Compound  Space group  System  measured  Theory  Remark  Highest zone-center phonon [cm⁻¹]
tetragonal Sr2ZrNi3Sb4  P-4m2  -  -  MACE-MPA-0 (machine-learned potential)  without LO-TO splitting  182
AuCuBrI  P3m1  -  -  PET-OMat-S (machine-learned potential)  without LO-TO splitting  169
MoP  P63/mmc  +2% biaxial strain in the (0001) plane  unstrained MoP (P-6m2): highest zone-centre phonon 409 cm⁻¹ (single crystal, Raman at room temperature)  DFT (PBEsol)  without LO-TO splitting  450
Sr2Hg3ZnGa4  P-4m2  -  -  r2SCAN meta-GGA  without LO-TO splitting  185
trigonal CsCdBiBr6  P312  -  -  PET-OMAD-S (machine-learned potential)  without LO-TO splitting  159
rhombohedral Hg3BeSTe3  R3m  -  -  DFT (PBEsol)  without LO-TO splitting  460
monoclinic AgHgInTe3  Cm  -  -  MACE-MPA-0 (machine-learned potential)  without LO-TO splitting  159
monoclinic CaNa2I4  C2/m  -  -  PET-MAD-S 1.6 (machine-learned potential)  without LO-TO splitting  193
cubic Ba3GeO  Pm-3m  -  -  SevenNet-0 (machine-learned potential)  without LO-TO splitting  203
orthorhombic Mn6WFe  Amm2  -  -  DFT (PBEsol)  doubtful; without LO-TO splitting  304
tetragonal Ta5Mn4Ni  P4/mmm  -  -  PET-OMat-S (machine-learned potential)  without LO-TO splitting  285
monoclinic C5FeO5  C2/c  at a pressure of 3 GPa  C5FeO5 (C2/c) at ambient pressure: highest zone-centre phonon 2116 cm⁻¹ (120 K, Raman spectroscopy)  PET-OMAD-S+D3(BJ) (machine-learned potential)  without LO-TO splitting  2114